Simulation summary

## NaLiNb2Br12 (Pc), sheet, 2 layers
PBE+D3(BJ) results
cleavage energy: 0.3 J/m²

## Al3NPAs (P3m1), (11-20) surface, 5.5 Å film
WC results
remark: doubtful: it includes the strain energy of another functional's geometry
surface energy: 0.7 J/m²

## AlB2-type titanium diboride (P6/mmm), tungsten substitutional on titanium, on 1 of 8 sublattice sites
r2SCAN results
density of states within about 0.4 eV of the Fermi level: 0.200 states/eV per atom

## WMoSeTe₃ (P3m1), neutral lithium interstitial defect, 24 atoms per supercell, pure elements as reference
MACE-MPA-0 (machine-learned potential) results
remark: doubtful: it includes the strain energy of another functional's geometry
defect formation energy: -0.5 eV

## ZrTi2C (P63/mmc), (11-20) surface, 7.6 Å film
PET-OMAD-S (machine-learned potential) results
surface energy: 2.4 J/m²

## wurtzite AlP (P63mc), Si substituting for P, 1 in 18
PBE0 results
calculated widest gap near the Fermi level: 1.788 eV
calculated gap between filled and empty levels: 0.920 eV
net spin moment of the cell: 1 μB
largest spin moment on one atom: 0.165 μB
expt.: undoped AlP (F-43m): band gap = 2.52 eV

## tetragonal zirconium oxysulfide(100) slab, t_film = 9.0 Å
PBEsol0 results
electron affinity: 3.9 eV

## intermetallic Ti₃WAl₈ (Amm2), neutral aluminum antisite on the titanium site (site 3 of 3), 36 atoms per supercell, pure elements as reference
r2SCAN results
defect formation energy: 1.6 eV

## B₂NP(11-20) slab (P3m1), t_film = 4.3 Å
PBE results
ionization potential: 5.4 eV

## CuAu-type LiBi(110) slab, t_film = 9.4 Å
optB86b-vdW results
work function: 3.9 eV

## Ti₅Ge₃ (titanium germanide) (P6₃/mcm), neutral titanium self-interstitial, 32-atom host supercell, Ti-rich regime
PET-MAD-S 1.6 (machine-learned potential) results
defect formation energy: 2.5 eV

## GeSi₃C₃Sn (P3m1), lead substitutional on germanium, on 1 of 4 sublattice sites
TPSS results
density of states within about 0.4 eV of the Fermi level: 0.189 states/eV per atom

## MoPI (P6₃mc), ultrathin sheet, 1-layer
PBE+D3(BJ) results
remark: doubtful
density of states within about 0.2 eV of the Fermi level: 0.539 states/eV per atom

## ScMgAlO₄ (scandium magnesium aluminum oxide) (Imma)
B3LYP results
calculated band gap: 6.5 eV

## FeCoB (Fmmm), (110) surface, 5.3 Å film
PBE results
net moment: 1.0 μB per atom

## GeSiCSn(11-20) slab (P3m1), t_film = 5.6 Å
PBE results
surface energy: 0.9 J/m²

## Ga₂TeSe (P6₃mc), ultrathin sheet, 2-layer
HSE06@PBE results
remark: doubtful
electron affinity: 4.2 eV

## ZrNbSi₂ (zirconium niobium silicide) (R-3m), (11-20)-oriented surface, t_film = 3.7 Å
PBE results
surface energy: 1.8 J/m²

## Hf₃VO₈ (hafnium vanadium oxide) (C2/m)
PET-OMat-S (machine-learned potential) results
shear modulus (Hill average): 101.7 GPa
Young's modulus (Hill average): 262.3 GPa
highest zone-centre vibration of the computed cell: 774.2 cm⁻¹
Poisson's ratio (Hill average): 0.289
longitudinal speed of sound in a polycrystal: 6.487 km/s
transverse speed of sound in a polycrystal: 3.531 km/s

## SiGe(100) slab (Ama2), 9.8-Å-thick slab passivated with hydrogen
HSE06@PBE results
calculated band gap: 1.6 eV
expt.: Si0.5Ge0.5 (alloy, amorphous): optical gap = 1.45 eV (film, hydrogenated a-Si,Ge:H, about 50 at.% Ge, glow discharge, Tauc plot)

## TiGa3O6 (R3)
SevenNet-l3i5 (machine-learned potential) results
volume: 10 Å³ per atom

## NaBa₃N (sodium barium nitride) (P6₃/mmc), (11-20)-oriented surface, t_film = 12.5 Å
PBEsol results
calculated band gap: 0.0 eV
expt.: bulk NaBa3N (P63/mmc): band gap = 0 eV (metallic, no gap)

## WC-type niobium mononitride(11-20) slab, t_film = 5.9 Å
PBE results
surface energy: 2.8 J/m²

## InGaSe2 (P63mc), sheet, 1 layer
PBE+D3(BJ) results
remark: doubtful
electron affinity: 4.4 eV